With optB88-vdW, we obtain for SrLaPTe (space group R3m) a calculated bandgap of 0.90 eV.
Calculations on CaRu$_{2}$SiGe (space group I4mm, tetragonal) with HSE06 yield a ΔH$_{f}$ of -0.73 eV atom⁻¹.
Calculations on Rb$_{3}$TeF (space group Pm-3m, cubic) (+2% biaxial strain in the (001) plane) with PET-OMAD-S (machine-learned potential) yield an average volume per atom of 33.8 Å^3/atom.
With DD-RSH-CAM, we obtain for Rb2PbCd2Se4 (space group C2/m) (+3% uniaxial strain along [010]) a calculated bandgap of 2.40 eV.
With HSE06, we obtain for Cs2LiAg3Cl4I2 (space group P1) (remark: doubtful: it includes the strain energy of another functional's geometry) a mixing enthalpy with respect to P21/m CsLi$_{2}$Cl$_{2}$I and P21/m CsAg$_{2}$Cl$_{2}$I of -0.899 meV atom⁻¹.
Calculations on Cd3ZnO4 (space group Cmmm) with r²SCAN (remark: doubtful) yield an average distance from each atom to its closest neighbor of 2.228 Å.
Calculations on ordered Zn$_{0.625}$Hg$_{0.375}$S (space group P3m1, trigonal) with AM05 yield a calculated E$_{g}$ (direct) of 0.392 eV.
With GGA-PBEsol, we obtain for SrSnO$_{2}$ (space group Pmmn, orthorhombic) (remark: without LO-TO splitting) a maximum zone-center phonon frequency (no LO-TO splitting) of 667 cm-1.
With WC, we obtain for Ca$_{3}$SiO (space group Imma, orthorhombic) (-3.6% uniaxial strain along [010]) a calculated bandgap of 0.00 eV. When unstrained Ca3SiO (Imma) is measured, the band gap is 0.87 eV (powder, diffuse reflectance).
With PET-OMAD-S (machine-learned potential), we obtain for ordered Mg$_{0.2}$Hg$_{0.8}$S (space group R3m, rhombohedral) an incompressibility of 58 GPa.
With LDA, we obtain for Ca$_{4}$Ru (space group Pm-3m, cubic) (remark: doubtful: it includes the strain energy of another functional's geometry) a ΔH$_{f}$ of 0.18 eV atom⁻¹.
With GGA-PBEsol, we obtain for AgCu2AsTe4 (space group I-42m) (+0.8% biaxial strain in the (001) plane) a density of states N(E) averaged over approximately E$_{F}$ ± 0.2 eV of 0.305 states/eV per atom, a strain energy of 0.593 meV atom⁻¹ and a half-trace of the in-plane stress tensor (compression negative) of 0.433 GPa.
With HSE06+D3, we obtain for RuO4 (space group I-42m) (at 3 GPa) an average volume per atom of 13.9 Å^3/atom.
With LDA, we obtain for CaNiCu2 (space group R3m) a ΔH$_{f}$ of -0.07 eV atom⁻¹.
With LDA, we obtain for L12 titanium trialuminide (-0.5% uniaxial strain along [110]) a calculated bandgap of 0.00 eV. In experiments on unstrained TiAl3 (phase not stated), the band gap is 0 eV (metallic, no gap).
Calculations on ScAgF$_{4}$ (space group P4/mmm, tetragonal) with BLYP yield an average volume per atom of 13.5 Å^3/atom.